| compound | space group | system | experiment | method | remark | theoretical VBM–CBM gap [eV] |
|---|---|---|---|---|---|---|
| sinoite (disilicon dinitride oxide) | - | (010) face, 11.0 Å film | - | HSEsol | - | 4.56 |
| MgO2Zn | P3m1 | (11-20) face, 4.9 Å film | Mg0.5Zn0.5O (alloy): band gap 4.5 eV (film, metastable solid solution) | HSE06@PBE | - | 3.98 |
| Al2As2GaP | P3m1 | (11-20) face, 4.0 Å film | - | HSE06@PBE | - | 2.61 |
| Y2PN | P4/mmm | - | - | HSE06 | - | 0.00 |
| rhombohedral tungsten(IV) sulfide | - | - | optical gap 2.07 eV (3R) | HSE06 | - | 1.46 |
| MgGeO3 (magnesium metagermanate) | C2/m | - | MgGeO3 (Pbca): optical gap 5.68 eV (polycrystal, 295 K, diffuse reflectance) | PBE0 | - | 5.23 |
| ClFeO3Sr2 | P4/nmm | - | - | GGA-PBEsol | not the ground state | 0.00 |
| As2BaCu2 | I4/mmm | (101) face, 11.8 Å film | - | r²SCAN | - | 0.00 |